First-principles data

formula, symmetry, case, functional, V/N [Å³/atom], expt.
Li3Pb, Fm-3m, -, PBE+D3, 17.7, volume = 18.69 Å³/atom (diffraction)
Sn2GeSi, Pmm2, -2.25% uniaxial strain along [100], GFN1-xTB (tight binding), 27.5, -
NiIrGe, P4/nmm, -, GGA-PBE, 13.6, -
NZr, "P63/mmc, #194", -1% biaxial strain in the (11-20) plane, LDA, 11.5, unstrained NZr (Fm-3m): volume = 11.99 Å³/atom (diffraction)
SnPbHf2O6, Amm2, -, SevenNet-l3i5 (machine-learned potential), 14.6, -
TiTaNbRu3, Pmm2, -, GGA-PBEsol, 15.0, -
BaO9Sr2Ti3, "P-3m1, #164", +0.5% biaxial strain in the (0001) plane, SevenNet-0 (machine-learned potential), 12.6, -
LaYGa2O6, P4/mmm, at 3 GPa, PET-OMat-S (machine-learned potential), 11.5, -
Bi2K, "Fd-3m, #227", -, r²SCAN, 36.2, -
wurtzite-derived GeMgN2, -, -1.5% biaxial strain in the (001) plane, GGA-PBE, 11.8, -
NTi, -, +0.75% uniaxial strain along [110], GFN1-xTB (tight binding), 9.2, unstrained NTi (Fm-3m): volume = 9.51 Å³/atom (diffraction)
tetragonal SrC2, I4/mmm, -, GGA-PBEsol, 18.4, volume = 19.09 Å³/atom (diffraction)
SnSiS2Te2, Pm, -, LDA, 23.8, -
Ba2O6TaTi, "P4/mmm, #123", at 12 GPa, GGA-PBE, 12.8, -
NiRu, "R-3m, #166", +2% biaxial strain in the (0001) plane, LAK, 13.1, -
C2Ge2Si3Sn, "Pmm2, #25", -1.2% biaxial strain in the (100) plane, GGA-PBEsol, 16.0, -